DFT results

[r2SCAN+rVV10] wurtzite BP (space group P6₃mc), under an applied pressure of 1.5 GPa: volume = 11 Å³ per atom [observed: BP (F-43m) at ambient pressure: volume 11.68 Å³/atom (diffraction)]
[DFT-PBEsol] LiZnP (space group F-43m), -0.5% uniaxial strain along [001]: volume = 15 Å³ per atom [observed: unstrained LiZnP (F-43m): volume 16.08 Å³/atom (diffraction)]
[DFT (r2SCAN)] B3 BeSe, under an applied pressure of 20 GPa: volume = 14 Å³ per atom
[DFT (LDA)] HfRh₃ (space group Pm-3m): volume = 14 Å³ per atom [observed: volume 14.96 Å³/atom (diffraction)]
[DFT-PBEsol] Ta2NbN3 (space group R32), +1.2% biaxial strain in the (0001) plane: volume = 11 Å³ per atom
[DFT (LDA)] hcp Zn (space group P63/mmc): volume = 13 Å³ per atom [observed: volume 15.21 Å³/atom (diffraction)]
[PBEsol+D3] Ca₂ZnAs₂ (space group I4/mmm): volume = 26 Å³ per atom
[PET-OMAD-S (machine-learned potential)] BaAlSiH (space group P3m1): volume = 20 Å³ per atom
[DFT (LDA)] wurtzite AlP (space group P63mc): volume = 20 Å³ per atom
[DFT (LDA)] GaAl₂As₂Sb (space group I-4m2): volume = 24 Å³ per atom
[EAM (force field)] fluorite-type CuAl₂ (space group Fm-3m): volume = 17 Å³ per atom [observed: CuAl2 (I4/mcm): volume 14.96 Å³/atom (diffraction)]
[DFT-PBEsol] half-Heusler TaCoSn: volume = 17 Å³ per atom